* SbNbBi₂F₂ (#187): MS2 density of states within about 0.2 eV of the Fermi energy 0.433 states/eV per atom
* Li₂NiIn (#216), biaxial ε∥ = +1.2%, (111) plane: DFT-LDA density of states within about 0.2 eV of the Fermi energy 0.452 states/eV per atom, mean Fermi speed 6.898 10⁵ m/s, strain energy Es 2.224 meV per atom, average in-plane stress (tensile positive) 1.985 GPa
* TaVSe₅ (#107), at 2 gigapascals: PBE+SOC density of states within about 0.2 eV of the Fermi energy 0.641 states/eV per atom
* MnZn (#221), constrained to the AgZn lattice: GGA-PBE density of states within about 0.2 eV of the Fermi energy 0.793 states/eV per atom, mean Fermi speed 3.833 10⁵ m/s, spin polarisation in the vicinity of the Fermi level -52.41 %, maximum local spin moment 3.510 μB [experiment: unstrained Mn0.50Zn0.50 (alloy, β1, CsCl type, Pm-3m): ordered moment 3.4 μB (for Mn, canted, total Mn moment, neutron diffraction)]
* SnS (#194): DFT-LDA density of states within about 0.2 eV of the Fermi energy 0.219 states/eV per atom, mean Fermi speed 6.867 10⁵ m/s, ΔE relative to Pnma 118.1 meV per atom, VRH shear modulus G 24.19 GPa, Young's modulus (Voigt–Reuss–Hill average) 63.60 GPa, ν_VRH 0.315 [experiment: SnS (Pnma): shear modulus 14.5 GPa (ultrasonic pulse echo), Young's modulus 39.6 GPa (ultrasonic pulse echo), Poisson's ratio 0.251 (polycrystal, 97% dense, ultrasonic longitudinal and transverse speeds)]
* PdInSn₂ (#164): rev-vdW-DF2 density of states within about 0.2 eV of the Fermi energy 0.404 states/eV per atom, mean Fermi speed 7.349 10⁵ m/s
* ScNbGa₂Sb₂ (#38), (001) biaxial strain, ε∥ = +2.4%, ε⊥ = 0: GGA-PBEsol density of states within about 0.2 eV of the Fermi energy 0.405 states/eV per atom, strain energy Es 15.20 meV per atom, average in-plane stress (tensile positive) 5.162 GPa
* rutile VO₂ (#136), at 6 gigapascals: GGA-PBEsol density of states within about 0.2 eV of the Fermi energy 0.499 states/eV per atom, spin polarisation in the vicinity of the Fermi level 77.56 %, maximum local spin moment 0.965 μB
* Ag2P (P6/mmm): r²SCAN density of states within about 0.2 eV of the Fermi energy 0.358 states/eV per atom, mean Fermi speed 7.839 10⁵ m/s
* BiRuO₃ (#161): RPBE density of states within about 0.2 eV of the Fermi energy 0.606 states/eV per atom
* VMoSTe₃ (#156): GGA-PBE (remark: doubtful) density of states within about 0.2 eV of the Fermi energy 0.149 states/eV per atom, spin polarisation in the vicinity of the Fermi level -36.11 %
* ZrHf₃Si₄ (#25), at 12 gigapascals: GGA-PBEsol density of states within about 0.2 eV of the Fermi energy 0.402 states/eV per atom
* HfTa2NbC4 (Cm), -0.75% biaxial strain in the (001) plane: GGA-PBEsol density of states within about 0.2 eV of the Fermi energy 0.299 states/eV per atom, strain energy Es 2.871 meV per atom, average in-plane stress (tensile positive) -5.435 GPa
* Pd₃In₄Sn (#99): rev-vdW-DF2 (remark: doubtful) density of states within about 0.2 eV of the Fermi energy 0.395 states/eV per atom
* TiW₃C₂N₂ (#156), +1.6% uniaxial strain parallel to [11̄00]: GGA-PBEsol density of states within about 0.2 eV of the Fermi energy 0.355 states/eV per atom, strain energy Es 4.031 meV per atom, uniaxial normal stress (compression negative) 8.669 GPa
* HfRuB (#189), constrained to the HfFeB lattice: optB88-vdW density of states within about 0.2 eV of the Fermi energy 0.304 states/eV per atom
* Sr₂LaBiO₆ (#123): LAK (remark: doubtful) density of states within about 0.2 eV of the Fermi energy 0.237 states/eV per atom
* CdI2-type CoO₂: r²SCAN density of states within about 0.2 eV of the Fermi energy 0.648 states/eV per atom, mean Fermi speed 1.717 10⁵ m/s, spin polarisation in the vicinity of the Fermi level -97.80 %, maximum local spin moment 0.716 μB
* Li₂PdAl (#216): LAK density of states within about 0.2 eV of the Fermi energy 0.353 states/eV per atom, mean Fermi speed 9.036 10⁵ m/s
* SnSb (P6/mmm), at 1.5 GPa: r²SCAN density of states within about 0.2 eV of the Fermi energy 0.480 states/eV per atom, mean Fermi speed 14.19 10⁵ m/s
* HfMo2Si2 (I4/mmm): DFT-LDA density of states within about 0.2 eV of the Fermi energy 0.960 states/eV per atom
* TaCr₂MoN₄ (#25): PW91 density of states within about 0.2 eV of the Fermi energy 0.489 states/eV per atom
* Pt2Si (P63/mmc), at 10 GPa: SCAN density of states within about 0.2 eV of the Fermi energy 0.397 states/eV per atom
* ZrTiCr₂N₄ (#10): LDA (VWN) density of states within about 0.2 eV of the Fermi energy 0.314 states/eV per atom, spin polarisation in the vicinity of the Fermi level -40.52 %, maximum local spin moment 2.014 μB
* Zr2C (R-3m), on the lattice of Ti2C: r²SCAN density of states within about 0.2 eV of the Fermi energy 0.307 states/eV per atom, mean Fermi speed 5.201 10⁵ m/s
* TaWSe₂Te₂ (#187), biaxial ε∥ = +1.5%, (0001) plane: DFT-LDA density of states within about 0.2 eV of the Fermi energy 0.792 states/eV per atom
* Pb₂HfTaO₆ (#123): GGA-PBE density of states within about 0.2 eV of the Fermi energy 0.357 states/eV per atom
* Ca₂Y₂CSb₂ (#187), constrained to the Ca₂Y₂CAs₂ lattice: AM05 (remark: doubtful) density of states within about 0.2 eV of the Fermi energy 0.125 states/eV per atom
* Ba2MgIrO6 (Fm-3m), at 20 GPa: GGA-PBE (remark: not the ground state) density of states within about 0.2 eV of the Fermi energy 0.487 states/eV per atom, spin polarisation in the vicinity of the Fermi level 18.99 %, maximum local spin moment 1.035 μB
* SnGeO₂S₂ (#65), at 16 gigapascals: GGA-PBE (remark: doubtful) density of states within about 0.2 eV of the Fermi energy 0.062 states/eV per atom
* L12 Ni₃Pd: GGA-PBEsol density of states within about 0.2 eV of the Fermi energy 1.611 states/eV per atom, spin polarisation in the vicinity of the Fermi level -79.42 %, VRH shear modulus G 98.68 GPa, Young's modulus (Voigt–Reuss–Hill average) 257.4 GPa, single-crystal elastic constant C11 303.1 GPa, single-crystal elastic constant C12 177.1 GPa
* AuCuSn₂ (#164), -1.5% uniaxial strain parallel to [0001]: LAK density of states within about 0.2 eV of the Fermi energy 0.285 states/eV per atom, mean Fermi speed 12.27 10⁵ m/s